Calculated properties

| Crystal | Symmetry | Case | Method | Result | experiment |
|---|---|---|---|---|---|
| MoNb2W | P4/mmm, No. 123 | - | r²SCAN | elastic Debye temperature 338.5 K | - |
| CoGeMnRh | F-43m, No. 216 | +2% uniaxial strain along [111], other dimensions held | AM05 | net magnetic moment 1.25 μB per atom | CoGeMnRh (LiMgPdSn-type (Y-type) cubic Heusler, F-43m): saturation moment per atom = 1.225 μB (5 K, vibrating sample magnetometry up to 50 kOe) |